[r2SCAN meta-GGA] monoclinic ordered MgS₀.₇₅Te₀.₂₅ (No. 8): calculated band gap = 2.51 eV
[r2SCAN+rVV10] WPt (Amm2): calculated band gap = 0.00 eV
[HSE06 hybrid DFT] CsZnSbCl6 (P312): calculated band gap = 4.23 eV
[HSE06 hybrid DFT] orthorhombic Ba2 Mg2 S3 Se1 (No. 25), -1% strain applied along the [001] axis: calculated band gap = 3.11 eV
[r2SCAN meta-GGA] cubic ZrPtGe (zirconium platinum germanide) (No. 216), biaxially strained by -4.5% in the (001) plane: calculated band gap = 1.19 eV
[HSE06 hybrid DFT] MnSiO3 (Pmma), on the lattice of CuSiO3: calculated band gap = 2.77 eV
[DD-r2SCANH+SOC] rhombohedral CdHg₂Zn₂Te₅ (cadmium mercury zinc telluride) (No. 160): calculated band gap = 0.65 eV
[HSE03] Ti3Al2 (R-3m): calculated band gap = 0.00 eV
[HSE06 hybrid DFT] monoclinic CdSnS (cadmium tin sulfide) (No. 11): calculated band gap = 0.00 eV
[HSE06 hybrid DFT] AgCuMgSnTe4 (I-4), +1% uniaxial strain along [001]: calculated band gap = 0.88 eV
[rev-vdW-DF2] monoclinic intermetallic PdZn₅ (No. 10): calculated band gap = 0.00 eV
[HSE06 hybrid DFT] orthorhombic Pd₃PtS₄ (palladium platinum sulfide) (No. 69): calculated band gap = 1.04 eV
[CAM-B3LYP] monoclinic Ba₃MgCd₂O₆ (barium magnesium cadmium oxide) (No. 5): calculated band gap = 6.43 eV
[r2SCAN0] chalcopyrite CuInSe₂, +0.8% strain applied along the [110] axis: calculated band gap = 1.61 eV [lab value: unstrained CuInSe2 (chalcopyrite, I-42d): band gap 1.01 eV (quoted experimental gap-composition relation)]
[HISS] Ba2FeO3 (Immm) (remark: doubtful): calculated band gap = 1.78 eV
[rSCAN] trigonal Cd2 S1 Se2 Sn1 (No. 156) (remark: doubtful: the gap is so narrow that the bands may be crossed or inverted): calculated band gap = 0.02 eV
[HSE06 hybrid DFT] monoclinic ordered Ga₀.₂₅Al₀.₇₅N (No. 8), -1.5% biaxial strain in (001), no Poisson relaxation: calculated band gap = 5.16 eV [lab value: Ga0.25Al0.75N (alloy, wurtzite, P63mc): band gap 5.25 eV (film, 300 K, deep-UV photoluminescence)]
[HSE06+D3(BJ)] trigonal Se4 Te2 Zr3 (No. 164): calculated band gap = 0.00 eV
[r2SCAN meta-GGA] rhombohedral Cd3 Hg1 S2 Te2 (No. 160) (remark: doubtful: the gap is so narrow that the bands may be crossed or inverted): calculated band gap = 0.08 eV
[SCAN] orthorhombic Ge1 Se2 Si3 Te2 Zr4 (No. 42): calculated band gap = 0.00 eV
[r2SCAN meta-GGA] cubic intermetallic RuNiAl₂ (No. 225): calculated band gap = 0.00 eV
[HISS] orthorhombic Hg4 Mg1 S1 Te4 (No. 44), -3% strain applied along the [001] axis: calculated band gap = 0.69 eV
[DSH] monoclinic F1 H1 K1 (No. 12): calculated band gap = 12.53 eV
[r2SCAN0] trigonal Cd5 Se2 Te4 Zn1 (No. 156): calculated band gap = 2.08 eV
[HSE06+D3] triclinic Al4 At4 Se1 Te3 (No. 1), at 0.5 GPa: calculated band gap = 1.97 eV
[HSE06 hybrid DFT] HfVSi (P4/nmm): calculated band gap = 0.00 eV
[HSE06 hybrid DFT] alpha-AgGaO₂ (No. 166), -1.5% strain applied along the [1-100] axis: calculated band gap = 2.03 eV [lab value: unstrained AgGaO2 (R-3m): optical gap 2.38 eV (optical onset)]
[vdW-DF-C09] monoclinic Br2 Se2 Zr1 (No. 12): calculated band gap = 0.77 eV
[HSE06 hybrid DFT] orthorhombic intermetallic Sr₂CoIrIn₄ (No. 38): calculated band gap = 0.00 eV
[HSE06 hybrid DFT] thortveitite-type In2Ge2O7 (C2/m), +3.6% shear strain between [100] and [010]: calculated band gap = 3.88 eV [lab value: unstrained In2Ge2O7 (C2/m): band gap 4.43 eV]
[r2SCAN meta-GGA] full-Heusler NbFe₂Al, biaxially strained by +1% in the (110) plane: calculated band gap = 0.47 eV
[r2SCAN meta-GGA] orthorhombic Al2 N1 P1 (No. 31), at 6 GPa: calculated band gap = 0.58 eV